PBEsol+D3(BJ) run on LiAgAl₂Se₃Te (P1) finished: calculated band gap E_g = 1.81 eV
r2SCAN run on MnIrTe (F4̄3m) finished: elastic stiffness c12 = 109.6 GPa, elastic stiffness c44 = 33.91 GPa, largest local magnetic moment (spin contribution) = 4.063 μB, ν_VRH = 0.386, v_L (polycrystal) = 4.005 km/s, transverse elastic wave velocity in the polycrystal = 1.724 km/s
HSE06 run on PdAlTe₄ (C2/m), -2.4% biaxial strain in the (001) plane, other dimensions held finished: calculated band gap E_g = 0.00 eV
PBEsol run on Cs2MnF5 (P4/mmm) finished: formation energy per atom = -2.71 eV/atom
HSE06 run on KAgAlF₆ (C2) finished: formation energy per atom = -2.62 eV/atom
r²SCAN+D3(BJ) run on TiPt2S3Se3 (Cm) (remark: without LO-TO splitting) finished: top zone-centre optical mode = 398 cm^-1
LDA run on Rb4SeTe (R-3m) finished: calculated smallest valence-to-conduction band gap at the same k-point = 1.635 eV
PBEsol run on Ba₃MoO₆ (C2/m) finished: CBM effective mass = 0.81 mₑ
HSE06 run on Cd3MgS3Se (R3m) finished: calculated band gap E_g = 2.46 eV
r2SCAN run on YB₆ (yttrium hexaboride) (Pm3̄m) finished: average volume per atom = 9.8 Å³ per atom
PBEsol run on RhAg (Pm3̄m) finished: electronic DOS in a window of about ±0.2 eV centered on the Fermi energy = 1.102 states/eV per atom, mean Fermi speed = 3.638 10⁵ m/s, spin polarisation near the Fermi level = -45.37 %, largest local magnetic moment (spin contribution) = 0.962 μB
PBEsol run on BaSr2La4O9 (R3) (remark: doubtful) finished: harmonic average of the effective mass of holes over crystal directions = 1.858 mₑ
MS2 run on Bi₂O₂ClI (P4mm) finished: calculated band gap E_g = 1.63 eV [measured: Bi2O2ClI (alloy, P4/nmm): band gap = 1.86 eV (optical absorption edge)]
r2SCAN run on SnPb4SeTe4 (C2/m), +2% uniaxial strain along [001], other dimensions held finished: calculated smallest valence-to-conduction band gap at the same k-point = 0.771 eV
r2SCAN run on FrAgS (Cmcm) finished: theoretical density = 5.185 g/cc, avg. NN distance r_NN = 2.768 angstrom, lattice constant a = 5.286 angstrom, b-axis length = 15.80 angstrom, c-axis lattice parameter = 5.566 angstrom, ⟨d⟩ from the Ag site to its 2 NNs = 2.374 angstrom
PET-MAD-S 1.6 (machine-learned potential) run on Sr₃AgPd₂Zn₃Ga₃ (Cm) finished: formation energy per atom = -0.49 eV/atom
PET-OMat-S (machine-learned potential) run on Mg5ZnO6 (P-3m1), +1.5% biaxial strain in the (0001) plane finished: lattice thermal conductivity (κ_xx + κ_yy + κ_zz)/3 at 300 K = 8.990 W/m·K, κ_L (⊥ c, 300 K) = 10.45 W/m·K, c-axis lattice thermal conductivity at 300 K = 6.070 W/m·K, average κ_L at 300 K (isotopically pure) = 9.263 W/m·K
MGGAC run on PtP₂ (platinum diphosphide) (C2/c) finished: calculated band gap E_g = 0.44 eV
r2SCAN run on Zn₂SiO₄ (zinc orthosilicate) (I4̄2m), +1% uniaxial strain along [001] finished: strain averaged over the two transverse directions = -0.425 %
HSE06 run on KMgCuSe₂ (P2/c), at 6 GPa finished: calculated band gap E_g = 2.85 eV
LDA run on Na₅Ga₂ (R3̄m), on the lattice of Na5Sn2 finished: calculated band gap E_g = 0.00 eV
PET-OMat-S (machine-learned potential) run on HgCu₄ (I4/m), +2% uniaxial strain along [110] finished: lowest optical phonon frequency at Γ (imaginary shown as negative) = 94.29 cm^-1
PET-OMAD-S (machine-learned potential) run on Ru₄Al₃Ga (Im3̄m) finished: polycrystalline shear modulus in the Voigt-Reuss-Hill approximation = 97.11 GPa, Hill Young's modulus E_H = 251.8 GPa, Γ-point frequency of the computational cell's topmost phonon branch = 349.7 cm^-1, mixing energy relative to RuAl and RuGa in the Pm3̄m structure = -4.132 meV/atom, ν_VRH = 0.296, v_L (polycrystal) = 6.200 km/s
r²SCAN+rVV10 run on Sn₂Se₃ (tin sesquiselenide) (R3̄m), on the lattice of Sn2Te3 (remark: doubtful) finished: electronic DOS in a window of about ±0.2 eV centered on the Fermi energy = 0.245 states/eV per atom